1. TiPBr in P6̄m2, under biaxial strain of +1.5% in the (0001) plane, other dimensions fixed: rVV10 mean nearest-neighbor separation 2.539 Å, minimum first-shell distance around Br 2.718 Å, longest Br–neighbour distance in the first coordination sphere 2.718 Å
2. BaAl₂TiO₆ in P4/mmm: DFT (LDA) hole eff. mass (directional harmonic avg.) 1.690 m_0
3. Ti3PtSi4 in Pm: MACE-MPA-0 (machine-learned potential) cell volume per atom 15 Å³/atom
4. SrPd₂As₂ in I4/mmm, (001)-plane biaxial strain: +3%: DFT-PBEsol strain-induced change in total energy 12.32 meV/atom, mean in-plane normal stress in the tension-positive convention 3.448 GPa
5. B₃AlP₂Sb₂ in Amm2, +5.4% shear, axes [100] and [010]: LAK calculated E_g 0.0 eV
6. HfTi₄C₂N₃ in R3m: DFT-r2SCAN calculated E_g 0.0 eV
7. ordered Mg₀.₈Zn₀.₂O in R3̄m, (101̄0)-plane biaxial strain: +1.5%: DFT-PBE strain perpendicular to the (101̄0) plane -0.787 %
8. Co₇GeSi in P3m1, external pressure of 9 GPa: PET-OMat-S (machine-learned potential) cell volume per atom 11 Å³/atom
9. Cd₂SbI in R3̄m: BLYP density of states within about 0.2 eV of the Fermi energy 0.317 states/eV per atom, ⟨v_F⟩ 6.714 10⁵ m/s
10. ordered TiMoGe₁.₅Si₂.₅ in Amm2: MACE-MPA-0 (machine-learned potential) B_0 157 GPa
11. La₃NbO₇ in Cmcm, under uniaxial strain of -2.4% in the [100] direction: HSE06@PBE calculated direct gap E_g,dir 4.872 eV
12. ordered In₀.₅Ga₁.₅O₃ in R3, (0001)-plane biaxial strain: +2%: DFT (LDA) a 5.192 Å, c-axis lattice parameter 13.33 Å, theoretical density 6.722 g/cm3, mean nearest-neighbor separation 1.959 Å, minimum first-shell distance around O 1.933 Å, longest O–neighbour distance in the first coordination sphere 2.263 Å
13. trigonal LiNbO₃, (0001)-plane biaxial strain: +1.5%: DFT (LDA) (remark: without LO-TO splitting) maximum zone-center phonon frequency (no LO-TO splitting) 885 1/cm; vs expt.: unstrained LiNbO3 (R-3): highest zone-centre phonon 738 cm⁻¹ (powder, Raman scattering)
14. WSiC₂ in P4̄m2: DFT-PBEsol theoretical density 8.364 g/cm3, mean nearest-neighbor separation 1.940 Å, a 3.134 Å, c-axis lattice parameter 4.769 Å, average distance from the W site to its 4 nearest neighbors 2.032 Å
15. Nb₂MoReSeS₇, ultrathin sheet, strained +1.5% along both in-plane axes: revPBE density of states within about 0.2 eV of the Fermi energy 0.267 states/eV per atom
16. ZrWS₂Se₂, ultrathin sheet: DFT-PBE work function 5.1 eV
17. Mg2SiSe6S, sheet: vdW-DF EA 4.7 eV
18. ordered In₀.₂₅Al₀.₇₅Sb in Pmm2, (100)-plane biaxial strain: -1.5%: HSE06@PBE calculated direct gap E_g,dir 1.464 eV
19. Ga2Al2SbAs3 in Cm, +2.25% biaxial strain in the (010) plane, other dimensions held: GFN1-xTB (tight binding) strain-induced change in total energy 10.14 meV/atom, mean in-plane normal stress in the tension-positive convention 2.873 GPa
20. Ga6SbBi5 in Pmm2, +0.8% uniaxial strain along [100]: MACE-MPA-0 (machine-learned potential) strain-induced change in total energy 0.356 meV/atom, uniaxial stress σ (positive in tension) 0.431 GPa
21. η-Cu₂In, external pressure of 7.5 GPa: DFT (LDA) density of states within about 0.2 eV of the Fermi energy 0.183 states/eV per atom
22. MgBe₂N₂ in P3̄m1: DFT-PBEsol cell volume per atom 8 Å³/atom; vs expt.: volume 7.70 Å³/atom (diffraction)
23. Fe₃In in Pm3̄m: DFT-PBEsol net magnetic moment μ 1.8 μ_B/atom
24. orthorhombic CaHfO₃, under biaxial strain of +1.5% in the (100) plane, other dimensions fixed: PET-OMat-S (machine-learned potential) strain-induced change in total energy 6.374 meV/atom, mean in-plane normal stress in the tension-positive convention 5.083 GPa